First-principles data

Q: What does a Pourbaix diagram (r2SCAN, with tabulated energies of ions and oxides) give for Mg2Ni3Si in R-3m (pH: 12)?
A: The driving force to decompose in water at pH 12 and −0.8 V is 0.75 eV per atom, the share of its atoms other than O and H that dissolve or leave as gas at pH 12 and −0.8 V is 17 % and the volume of the solids with oxygen that it turns into at pH 12 and −0.8 V, over its own is 0.00.